DFT results

Al₂GaInN₄ in Pmm2 | HSE06@PBE | theoretical band gap 2.95 eV
Zn₂SeTe in P4̄m2, +2% uniaxial strain along [110], other dimensions held | Stillinger-Weber (force field) | energy relative to the unstrained cell 3.340 meV/atom | uniaxial stress, positive in tension 2.058 GPa
cubic potassium hexafluorosilicate in Fm3̄m, +1.5% uniaxial strain along [111] | DFT-r2SCAN | static dielectric constant 5.1
Ta₅Zr₂C₇ in C2/m, +1.6% uniaxial strain along [001], other dimensions held | DFT-PBEsol | density of states within about 0.4 eV of the Fermi level 0.303 states/eV per atom | energy relative to the unstrained cell 5.452 meV/atom | uniaxial stress, positive in tension 9.461 GPa
Au₃LaBa₂O₇ in Pmmm | DFT-r2SCAN | density of states within about 0.4 eV of the Fermi level 0.138 states/eV per atom
Mo₂HfN₃ in P6̄m2 | MACE-MPA-0 (machine-learned potential) | formation energy -0.66 eV/atom
cubic barium zirconate | HSE06@PBE | theoretical band gap 5.02 eV; vs measured: band gap 5.0 eV (perovskite, powder, optical spectroscopy)
Si4GeSn3 in Cm, -1.2% biaxial strain in the (001) plane | PET-OMat-S (machine-learned potential) | volume 25.9 Å³/atom